Computed values

compound & symmetry & experiment & method & remark & V/N [Å^3/atom] \\
\hline
ScSb$_3$Se$_4$Te$_2$ & Cm & - & PET-OMat-S+D3(BJ) (machine-learned potential) & - & 27.2 \\
In$_4$Ga & P-1 & - & DFT-HSE06 & - & 25.2 \\
Mn$_3$Fe$_3$PtCo & P4mm & - & DFT-PBEsol & doubtful & 11.0 \\
digallium pentatelluride (Ga$_2$Te$_5$) & C2/m & - & DFT (LDA) & - & 30.4 \\
KNa3H4 & Pm-3m & - & DFT-PBEsol & - & 16.1 \\
AgCuGa$_2$Te$_2$Se$_2$ & C2 & - & DFT-PBEsol & - & 25.5 \\
Heusler YCu2In & Fm-3m & volume = 17.98 Å³/atom (diffraction) & DFT-PBEsol & - & 17.5 \\
Ba$_4$Rh$_2$AuZn & P-6m2 & - & DFT-r2SCAN & - & 38.1 \\
HfZr$_4$Al & Amm2 & - & PET-OMAD-S (machine-learned potential) & - & 21.1 \\
Ti$_2$CrRh & P4/mmm & - & r2SCAN+rVV10 & - & 14.0 \\
SrCuMnTe$_3$ & P2$_1$/m & - & DFT-r2SCAN & - & 28.1 \\
Ge$_4$Sn & C2/m & - & DFT-PBEsol & - & 25.0 \\
Pb$_2$CdHgSn$_4$Se$_8$ & P2/m & - & DFT-r2SCAN & - & 26.9 \\
gallium tantalate (GaTaO$_4$) & I4$_1$md & - & MACE-MPA-0 (machine-learned potential) & - & 11.2 \\
Cu$_2$CdGeS$_3$Te & Cm & - & DFT-PBEsol & - & 21.3 \\
Zr$_3$Rh$_2$PdIn$_3$ & P-62m & - & SevenNet-l3i5 (machine-learned potential) & - & 19.4 \\